| formula | space group | theory | remark | volume [A^3/atom] | measured |
|---|---|---|---|---|---|
| L12 ScAl$_{3}$ | - | SCAN | - | 17.0 | - |
| HgCdSBr | #65 | SCAN | - | 27.4 | - |
| RbBiGeS$_{4}$ | #14 | r²SCAN | - | 28.4 | volume 27.41 Å³/atom (153 K, diffraction) |
| SrGe$_{2}$ | #164 | OFR2 | - | 24.7 | volume 25.11 Å³/atom (diffraction) |
| orthorhombic GeSe | - | r²SCAN+rVV10 | - | 23.6 | volume 22.57 Å³/atom (diffraction) |
| eta-TiNi$_{3}$ | #194 | optB88-vdW | - | 11.7 | volume 11.67 Å³/atom (diffraction) |
| MnPSe$_{3}$ | #148 | revPBE | it relaxed far from the starting structure | 34.5 | - |
| orthorhombic Ba$_{2}$SiO$_{4}$ | #62 | GGA-PBE | - | 16.4 | volume 15.84 Å³/atom (diffraction) |
| kagome-staircase Ni$_{3}$V$_{2}$O$_{8}$ | - | r²SCANh | - | 10.5 | volume 10.65 Å³/atom (diffraction) |
| β-MnB | - | optB86b-vdW | - | 8.3 | volume 8.59 Å³/atom (300 K, diffraction) |
| cubic SiP$_{2}$ | - | r²SCAN | - | 15.6 | volume 15.28 Å³/atom (diffraction) |
| LiBH$_{4}$ | #62 | rev-vdW-DF2 | - | 8.4 | - |
| Ca$_{2}$N | #166 | revPBE+D3 | - | 22.7 | volume 24.02 Å³/atom (298 K, diffraction) |
| alpha-quartz GeO$_{2}$ | #152 | vdW-DF-cx | - | 13.4 | volume 13.53 Å³/atom (diffraction) |
| Lu$_{5}$Si$_{3}$ | #193 | vdW-DF3-opt2 | - | 21.9 | volume 22.35 Å³/atom (diffraction) |
| Na$_{3}$Li(SO$_{4}$)$_{2}$·6H$_{2}$O | #161 | r²SCAN+D3 | - | 9.3 | - |